Formula; Space group; Case; Method; Remark; Result; measured
cubic krypton; Fm-3m, no. 225; -; HSE06+D3; -; theoretical band gap 8.65 eV; Kr (solid, Fm-3m): band gap 11.7 eV (20 K, optical absorption)
orthorhombic Y3Ga7; Cmmm, no. 65; -; PET-MAD-S 1.6 (machine-learned potential); -; "shear modulus (Hill average) 42.64 GPa; Young's modulus (Hill average) 102.9 GPa; Poisson's ratio (Hill average) 0.207; longitudinal speed of sound in a polycrystal 4.335 km/s; transverse speed of sound in a polycrystal 2.635 km/s; elastic Debye temperature 317.2 K"; -
hexagonal platinum monogermanide; P63/mmc, no. 194; -; r²SCAN; doubtful: two programs disagree under PBEsol; "extinction coefficient at 589 nm 3.482; refractive index at 193 nm 1.619"; -
La2IrO5; I4/m; -; SOGGA; -; density of states within about 0.4 eV of the Fermi level 0.598 states/eV per atom; -
tetragonal RuAu7; I4/mmm, no. 139; -; SevenNet-0 (machine-learned potential); doubtful; bulk modulus 132 GPa; -
Mg3P2; C2/m; -; HSE; -; volume 19.8 Å³/atom; Mg3P2 (Pn-3m): volume 20.75 Å³/atom (diffraction)
trigonal In3Ga2BP6; P3m1, no. 156; -; SG4; -; formation energy -0.05 eV/atom; -
CrPt4Zn; P4/mmm; -; DFT-LDA; "not the ground state; doubtful: it includes the strain energy of another functional's geometry"; formation energy -0.32 eV/atom; -
monoclinic Sc3Au2Zn4; C2/m, no. 12; -; r2SCAN-L; doubtful: it includes the strain energy of another functional's geometry; formation energy -0.52 eV/atom; -
tetragonal Pt4S; P-421c, no. 114; at 2.5 GPa; GGA-PBEsol; -; density of states within about 0.2 eV of the Fermi level 0.500 states/eV per atom; -
monoclinic AuRhS2; P2/c, no. 13; -; r²SCAN; doubtful; electron effective mass 0.17 m_e; -
hexagonal W3NbSe8; P-6m2, no. 187; -; HSE06+D3(BJ); doubtful: it includes the strain energy of another functional's geometry; formation energy -0.69 eV/atom; -
PbCd2S3; P3m1; -; HSE; -; theoretical smallest direct gap 2.408 eV; -
orthorhombic CIN; Pmmn, no. 59; at 1.5 GPa; r2SCAN+D3(BJ); doubtful; electron effective mass 1.22 m_e; -
tetragonal PbLa2Nb2O9; I4/mmm, no. 139; -; rMS-RPBEl; -; electron effective mass 0.45 m_e; -
orthorhombic Cs3H2F; Cmcm, no. 63; -; PBE0; -; theoretical band gap 4.39 eV; -